First-principles data

According to TASK, monoclinic silicon dioxide (P21/c) ((100) in-plane biaxial strain of -0.75%) has a computed direct gap E_g,dir of 8.580 eV. Measurements on unstrained SiO2 (P42/mnm) find an optical gap of 8.75 eV (single crystal, 290 K, optical absorption threshold).
At the PET-OMAD-S (machine-learned potential) level, Sc2RuCu (Fm-3m) shows a VRH shear modulus G of 41.95 GPa, an aggregate Young's modulus Y (VRH) of 112.6 GPa, an elastic constant C11 of 157.6 GPa, an elastic constant C12 of 99.00 GPa, an elastic constant C44 of 53.35 GPa and a VRH Poisson's ratio of 0.342.
According to PET-OMat-S (machine-learned potential), tetragonal Si2W3 (P4/mbm) (at the lattice parameters of Nb3Si2) has a bulk modulus K of 146 GPa.
At the DFT-r2SCAN level, monoclinic C2Lu2N4O (C2/c) (at the lattice parameters of La2C2N4O) shows a conduction-band effective mass of 1.12 m_0.
At the DFT-PBEsol level, orthorhombic zinc germanium nitride (-1% uniaxial deformation along [001]) shows a cell volume per atom of 11.3 Å3/atom. In experiments on unstrained ZnGeN2 (Pna21), the volume is 11.40 Å³/atom (diffraction).
According to vdW-DF2, CaPdGaGe (R3m) has an E_form of -0.55 eV/atom.
According to DFT-PBEsol, rhombohedral Ge2NiPtTi2 (R3m) has an E_form of -0.80 eV/atom.
According to TM, rhombohedral BaCu2Ga (R-3m) has an E_form of -0.18 eV/atom.
At the DFT-r2SCAN level, rhombohedral DyNaO2 (R-3m) (remark: doubtful: the average over energy may be far from the value at the Fermi level itself, and can even change the other way) shows a D(E) averaged from about 0.2 eV below to about 0.2 eV above E_F of 1.022 states/eV per atom.
At the DFT-HSE06 level, orthorhombic AsIn4PSb2 (Aem2) (pressure: 2 GPa) shows a computed electronic band gap of 0.53 eV.
According to DFT-PBEsol, CoCu4Al2 (I4mm) has an E_form of 0.05 eV/atom.
According to DFT-PBEsol, tetragonal AlRu2Ta2 (P4/mbm) has a D(E) averaged from about 0.2 eV below to about 0.2 eV above E_F of 0.710 states/eV per atom.
At the DFT-PBEsol level, rhombohedral Eu3HgSTe3 (R3m) shows a density ρ of 7.586 g/cm^3, an average nearest-neighbor distance of 3.042 angstrom, a lattice parameter a of 4.336 angstrom, a c lattice constant of 43.20 angstrom and an average Eu-site bond length (6 nearest neighbors) of 3.094 angstrom.
At the DFT-PBEsol level, monoclinic CdPbSSe (Cm) (at the lattice parameters of PbHgSSe) shows a conduction-band effective mass of 0.22 m_0.
According to r2SCAN+rVV10, tetragonal Al2IrMn2PtRh2 (P-4m2) (P-4m2 configuration, 33% heteroatomic pairs) has a net magnetic moment μ of 1.15 Bohr magnetons per atom.
At the DFT-r2SCAN level, trigonal AlGeHSr (P3m1) ((10-10) in-plane biaxial strain of +2%) shows a harmonic mean of the directional hole effective masses of 0.337 m_0, a total energy per atom referenced to zero strain of 4.962 meV/atom and a mean biaxial stress (tension positive) of 2.067 GPa.